First-principles data

| formula | symmetry | system | functional | remark | result | measured |
|---|---|---|---|---|---|---|
| cubic BAs | F4̄3m | - | PBEsol | - | calculated bandgap energy 1.08 eV | band gap = 1.82 eV (zincblende) |
| Ti₆BSn₂ | P6̄2m | tin-site gallium, 1 in every 6 substituted | PBE | - | substitutional energy 0.08 eV | - |
| Pd₃P₂S₈ | P3̄m1 | phosphorus-site tin, 1 in every 4 substituted | PBE | doubtful: the moment doesn't fit the electron count, so bands are partly filled on this k-mesh | net spin magnetisation per cell 0.632 μ_B; largest atomic spin magnetic moment 0.131 μ_B | - |
| MoSeTe | R3m | 2D sheet, 4 ML | LDA | doubtful | vacuum work function 5.68 eV | - |
| SnSiGeO₆ | P1 | - | PBEsol | - | electron effective mass m* 0.46 m_e | - |
| In₄AlP₂As₃ (100) surface | C2 | 18.7-Å-thick slab | PBE0@PBE | - | ionization potential 5.00 eV | - |
| MgZnSi₂P₄ | P2₁ | - | r2SCAN | doubtful: it includes the strain energy of another functional's geometry | formation energy -0.45 eV per atom | - |
| Sn₃GeO₈ | Cmmm | tin-site indium (site 2 of 2), 1 in every 6 substituted | PBEsol | - | substitutional energy 2.16 eV | - |
| Hf3CN2 | Immm | - | PBEsol | - | avg. distance from C to its 6 NNs 2.255 Å | - |
| 2H-WS2 | P63/mmc | sheet, 2 layers | optB88-vdW | - | ionization potential 5.52 eV | WS2 (R3m): ionisation energy = 5.74 eV (film, 1 layer) |
| CaCuF4 | I4/mcm | - | PBE | - | calculated widest DOS gap near the Fermi level EF 3.059 eV | - |
| Bi₂Sb₂Se₃Te₃ | P1 | neutral tellurium on the selenium site (next to 1 Bi and 2 Sb), calculated in a cell of 30 atoms | PBE+D3(BJ) | - | average nearest-neighbor outward relaxation at the defect site 0.070 Å; maximum host-atom displacement Δr_max 0.085 Å | - |
| C11b NbSi2 | I4/mmm | neutral Si vacancy, 27-atom cell, Si-rich | PBEsol | - | energy of formation 3.23 eV | - |
| TiSiC₂ (112̄0) surface | P3m1 | 8.1-Å-thick slab | PBEsol | - | electron affinity χ 3.40 eV | - |
| Co₂NiSi₆ (100) surface | Immm | 5.7-Å-thick slab | PBEsol | doubtful: it includes the strain energy of another functional's geometry | γ_surf 2.00 J m⁻² | - |
| PtSSe | P2₁/m | selenium-site phosphorus, 12.5% P doping | revPBE | doubtful: the average over energy may be far from the value at the Fermi level itself, and can even change the other way | near-Fermi-level density of states (DOS, window half-width ≈ 0.4 eV) 0.189 states/eV per atom | - |
| TiAlAs | Fdd2 | - | PET-OMat-S (machine-learned potential) | - | lowest zone-centre optic mode frequency (negative when imaginary) 114.2 1/cm | - |
| In₃Al₂GaP₃As₃ (010) surface | Cm | 6.1-Å-thick slab | MS2 | - | ionization potential 5.38 eV | - |
| rhombohedral CrBr₃ | - | 2D sheet, 2 ML | rev-vdW-DF2 | - | net magnetization 0.75 μB/atom | - |
| Ti₃Se₄ (0001) surface | P6₃/m | 5.3-Å-thick slab | PBE | - | ionization potential 4.53 eV | - |
| InAl₃AsPSb₂ | Pmm2 | - | PBE | - | avg. distance from P to its 4 NNs 2.517 Å | - |
| TlCl | Fm3̄m | - | PBE | - | formation energy -1.05 eV per atom | TlCl (Pm-3m): formation enthalpy = -204.1 kJ/mol (298 K) |
| Al2GaP2As | Imm2 | - | PBE | - | formation energy -0.52 eV per atom | - |
| CuPt-ordered Ga₂PAs (112̄0) surface | - | 3.9-Å-thick slab | PBEsol | - | ionization potential 5.40 eV | - |
| SrAlSi | P6̄m2 | neutral aluminum on the silicon site, pure-element reservoirs, 24-atom supercell | r2SCAN | - | energy of formation 0.58 eV | - |
| YF3 | Pm-3m | - | r2SCAN | doubtful | hole effective mass (harmonic mean over directions) 4.485 m_e | - |
| 2H-TaS2 | P63/mmc | sheet, 3 layers | PBE+D3(BJ) | - | vacuum work function 5.94 eV | TaS2 (P63/mmc): work function = 5.6 eV |
| GaSb | - | (110) film, about 11 Å thick, with Bi for the outermost Sb | SCAN | - | electron affinity χ 4.00 eV | - |
| Mg₃CdPb₂O₈ | R3̄m | - | PBE+D3(BJ) | doubtful | near-Fermi-level density of states (DOS, window half-width ≈ 0.4 eV) 0.035 states/eV per atom | - |
| In₂GeSiO₇ | Cm | - | PBEsol | - | static dielectric constant 10.9 | - |
| Ga₄TeSe₂S | P3m1 | neutral gallium monovacancy (site 2 of 4), calculated in a cell of 32 atoms | PBE+D4 | doubtful | net spin magnetisation per cell 0.334 μ_B; largest atomic spin magnetic moment 0.070 μ_B | - |
| Mn₃FeRu₂As₃ | Amm2 | - | SevenNet-l3i5 (machine-learned potential) | - | formation energy -0.25 eV per atom | - |